Computed values

Formula	Space group	Functional	Remark	Result	observed
PbGeTeSe	R3m	HSE06	-	calculated least direct gap 0.96 eV	-
CoTiTa2O8	Immm	r²SCAN+U	-	calculated least direct gap 2.41 eV; calculated band gap with spin-orbit coupling 2.37 eV	-
Cs5As6I	P-6m2	HSE06	-	calculated least direct gap 0.44 eV	-
Tl2HgS2	P-1	HSE06	-	calculated least direct gap 1.55 eV	-
ZnAl4P4S	R3m	HSE06	-	calculated least direct gap 2.23 eV; density 2.67 g/cm³	-
rhombohedral In2O3	-	HSE06	-	calculated least direct gap 2.74 eV	In2O3 (Ia-3): optical gap 3.7 eV (roughly, the onset of strong absorption, above a weak onset, at an unstated temperature)
AsP7	P1	HSE06	-	calculated least direct gap 2.04 eV; density 3.08 g/cm³	-
VO	P6_3/mmc	HSE06	-	calculated least direct gap 3.40 eV; density 5.65 g/cm³; energy above competing phases 28 meV/atom	VO (Fm-3m): density 5.76 g/cm³ (288 to 298 K)
ordered Ba0.75Sr0.25O	Pm-3m	HSE06	-	calculated least direct gap 3.44 eV; density 5.78 g/cm³; energy above competing phases 34 meV/atom	-
alpha-Hg2MoO4	C2/c	HSE06	-	calculated least direct gap 2.76 eV; calculated band gap with spin-orbit coupling 2.66 eV	-
Ag2Sn2Ge3P6	I-42m	HSE06	-	calculated least direct gap 0.63 eV	-
TlCu2TaTe4	Ama2	HSE06	-	calculated least direct gap 1.46 eV	-
Ba2CaBi2	Pnma	r²SCAN+rVV10	-	calculated least direct gap 1.00 eV	-
Mg2Ga2(CN2)5	P-1	r²SCANh	-	calculated least direct gap 3.40 eV; calculated band gap with spin-orbit coupling 3.11 eV; density 3.06 g/cm³; energy above competing phases 138 meV/atom	-
ReIrGeSi2	Pbcn	HSE06	-	calculated least direct gap 0.80 eV	-
PrSb3S6	P2_1/m	HSE06	4f levels left out	calculated least direct gap 1.56 eV; calculated band gap with spin-orbit coupling 1.49 eV	-
CaSb2O4	C2/m	HSEsol	-	calculated least direct gap 4.05 eV; density 4.98 g/cm³; energy above competing phases 19 meV/atom	-
Li2InI3	Cmcm	vdW-DF3-opt2	-	calculated least direct gap 2.76 eV	-
CaCoTi2O6	P4_2/nmc	HSE06	-	calculated least direct gap 3.14 eV; density 4.63 g/cm³; energy above competing phases 32 meV/atom	-
Pb2S3	C2/m	HSE06	-	calculated least direct gap 0.14 eV	-
Na2CuAs	Cmcm	HSE06	-	calculated least direct gap 1.39 eV	-
CsKAl2O4	Pbca	HSE06	-	calculated least direct gap 5.93 eV	-
La2FeInO6	C2/m	r²SCAN+U	-	calculated least direct gap 2.54 eV	-
ThTiO4	I4_1/amd	r²SCAN+U	-	calculated least direct gap 4.64 eV	-
Ge3TeSe2	Pnma	HSE06	-	calculated least direct gap 1.09 eV	-
AgCdTiNbO6	R3	HSE06	-	calculated least direct gap 3.72 eV; calculated band gap with spin-orbit coupling 3.56 eV; density 6.45 g/cm³; energy above competing phases 62 meV/atom	-
4H-Ge	P6_3/mmc	HSE06	-	calculated least direct gap 0.55 eV; calculated band gap with spin-orbit coupling 0.45 eV	-
CsNaY2In(O2)F9	Amm2	HSE06	-	calculated least direct gap 5.62 eV	-
DySi3O	R-3m	HSE06	4f levels left out	calculated least direct gap 1.60 eV	-
BaSrHf2O6	Pmn21	HSE06	-	calculated least direct gap 5.50 eV	-
AlRe3O12	C2/c	r²SCANh	-	calculated least direct gap 5.38 eV; density 4.45 g/cm³; energy above competing phases 26 meV/atom	-
Sr5Ge2N6	C2/c	r2SCAN	-	calculated least direct gap 1.98 eV	-